Calculated properties

Crystal, Symmetry, Case, Functional, Remark, Result, measured
aluminum arsenide, -, -, r²SCAN, -, volume per atom 22.9 Å^3/atom, volume 22.67 Å³/atom (diffraction)
HfSi2N4, "Pm, #6", -, GGA-PBEsol, -, ε(0) 10.6, -
bismuth sulfide, -, two-dimensional crystal, HSE, -, E_vac − E_CBM 5.11 eV, -
Hf3S5Se, "P3m1, #156", "neutral Se self-interstitial, 36-atom cell, from the pure elements", rev-vdW-DF2, "doubtful: the cell, or its vacuum, may be too small for this result", ΔEf 1.97 eV, -
boron phosphide, "P63/mmc, #194", "two-dimensional crystal, 1 layer", HSE, -, E_vac − E_CBM 4.04 eV, -
LaZnSbO, P4/nmm, "(100) surface, 6.3 Å film", GGA-PBEsol, -, valence band maximum below the vacuum level 2.90 eV, -
TiGeO4 (010) surface, "Cmmm, #65", 9.8 Å film, GGA-PBE, -, E_vac − E_CBM 6.72 eV, -
TaScBa2O6, "P4/mmm, #123", "neutral Ba-site vacancy, 30-atom cell, from the pure elements", MACE-MPA-0 (machine-learned potential), -, ΔEf 7.37 eV, -